Simulation summary

formula; symmetry; case; method; volume [Å³ per atom]; observed
zinc-blende CdS; F-43m; -; SCAN+rVV10; 25.0; volume 24.81 Å³/atom (diffraction)
TeSe3; R-3c; -; r2SCAN; 25.1; -
Hf2SnSb3; P-4m2; +0.75% equibiaxial strain in (100); HISS; 23.6; -
FrYSe2; R-3m; uniaxial [11-20] strain of -0.8%; mBEEF; 33.9; -
SnPtS2Se2; P-3m1; -2% equibiaxial strain in (0001); HSE06+D3(BJ); 20.7; -
BiSb3; R-3m; -; r²SCAN+rVV10; 32.4; -
TaW4Mo; Pm; -; PET-OMAD-S (machine-learned potential); 15.9; -
Nb3CoMo4; P4/mmm; -; HISS; 15.8; -